How well do first-principles methods describe BaMg2Pb2 (P4/nmm)?

Lattice constant c: calculated: PBEsol 12.22 Å | measured: 12.11 Å (CaBe2Ge2 type, X-ray diffraction)
Lattice constant a: calculated: PBEsol 4.935 Å | measured: 5 Å (diffraction)
Volume: calculated: SevenNet-0 (machine-learned potential) 31.27 Å³/atom; PBEsol 29.76 Å³/atom; r2SCAN+rVV10 30.01 Å³/atom; r2SCAN 30.56 Å³/atom; PET-OMat-S (machine-learned potential) 31.36 Å³/atom; PBE 31.32 Å³/atom | measured: 30.27 Å³/atom (diffraction)